Computed values

formula & symmetry & system & theory & remark & result & experiment \\
\hline
rocksalt TaC & Fm$\bar{3}$m, cubic & pressure: 7.5 GPa & TPSS & - & volume 11 A^3/atom & TaC (Fm-3m) at ambient pressure: volume = 11.04 Å³/atom (diffraction) \\
LuN & Fm-3m & - & LAK & - & computed E$_{g}$ 0.4 eV & band gap = 1.6 eV (rock-salt) \\
KAuF$_{6}$ & R$\bar{3}$m, rhombohedral & with the lattice vectors of KAsF$_{6}$ & HSE06@PBE & - & computed E$_{g}$^dir 4.438 eV & - \\
RuPtAgTi & F$\bar{4}$3m, cubic & - & PET-OMAD-S (machine-learned potential) & - & ΔH$_{f}$ -0.2 eV per atom & - \\
fluorite-type PtAl$_{2}$ & - & pressure: 4.5 GPa & PBEsol & without LO-TO splitting & highest phonon wavenumber at q = 0 (without LO–TO splitting) 315 cm⁻¹ & - \\
C & Fd$\bar{3}$m, cubic & - & GLLB-SC & - & computed E$_{g}$^dir 7.031 eV & smallest direct gap = 7.3 eV (diamond, 298 K) \\
bcc Nb & - & - & r2SCAN & - & volume 18 A^3/atom & volume = 18.56 Å³/atom (diffraction) \\
ScInN$_{2}$ & R3m, rhombohedral & - & PET-OMat-S+D3(BJ) (machine-learned potential) & - & polycrystalline shear modulus in the Voigt-Reuss-Hill approximation 46.20 GPa; modulus of elasticity (Hill average) 124.2 GPa; elastic modulus C$_{11}$ 216.3 GPa; elastic modulus C$_{12}$ 103.7 GPa; elastic modulus C$_{13}$ 84.63 GPa; elastic modulus C$_{33}$ 219.3 GPa & - \\
O3-lithium cobaltate & - & -1% (10$\bar{1}$0) biaxial strain & PBEsol & - & softest optical mode frequency at q = 0 (negative if unstable) 247.4 cm⁻¹; orientation-averaged phonon thermal conductivity at 300 K 30.75 W m⁻¹ K⁻¹; lattice thermal conductivity perpendicular to the c axis at 300 K 42.19 W m⁻¹ K⁻¹; lattice thermal conductivity (κ$_{xx}$ + κ$_{yy}$ + κ$_{zz}$)/3 at 300 K with one isotope per element 31.36 W m⁻¹ K⁻¹ & unstrained LiCoO2 (R-3m): thermal conductivity = 4 W/(m K) (polycrystal, 280 K, steady-state) \\
NaYSe2 & R-3m & - & GW (G0W0@PBEsol) & - & computed E$_{g}$^dir 4.028 eV & - \\
zinc-blende ZnS & F-43m & - & r2SCAN & - & directionally averaged hole effective mass (harmonic mean) 0.395 m0 & hole mass = 0.59 m_e (zincblende, 300 K) \\
LaI & P6$_{3}$/mmc, hexagonal & - & PBEsol & - & elastic Debye temperature θ$_{D}$ 235.6 K & - \\